First-principles data

3R-molybdenum diselenide [R3m, rhombohedral], +0.75% strain applied along the [11-20] axis by rev-vdW-DF2 -> minimum optical phonon frequency ω_min at the Γ point (imaginary modes negative) 164.5 cm⁻¹
Cu3SrS3O [Pm, monoclinic] by DFT (r2SCAN) (remark: doubtful) -> mean O–neighbor distance (3 nearest neighbors) 2.010 angstrom
SnHfS2Se2 [P-3m1, trigonal], -0.5% isotropic strain within the (0001) plane by PET-MAD-S 1.6+D3(BJ) (machine-learned potential) -> mean atomic volume 23.9 Å3/atom
double perovskite NbScBa2O6, 16 GPa by DFT (r2SCAN) -> a-axis length 8.020 angstrom, crystal density 6.547 g cm⁻³, mean nearest-neighbour (NN) spacing 2.144 angstrom, minimum first-shell coordination distance d_min of Sc 2.051 angstrom, largest Sc–ligand distance in the first coordination shell 2.051 angstrom, ΔV/V -7.945 % [experiment: NbScBa2O6 (Fm-3m) at ambient pressure: a = 8.234 Å (X-ray powder diffraction)]
Ir3NbSi4 [R3, rhombohedral] by MACE-MPA-0 (machine-learned potential) -> heat of formation -0.57 eV atom⁻¹
tetragonal yttrium disilicide, +3% equibiaxial strain in (110), other strain components zero by r2SCAN+SOC -> DOS near E_F (about ±0.2 eV) 0.398 states/eV per atom, strain energy 21.07 meV/atom, mean in-plane stress σ_∥ (positive = tensile) 5.431 GPa
W3Ta4 [I4/mmm, tetragonal] by DFT (r2SCAN) -> mean atomic volume 17.0 Å3/atom
InGa3N3As [Cm] by DFT-PBEsol -> heat of formation -0.08 eV atom⁻¹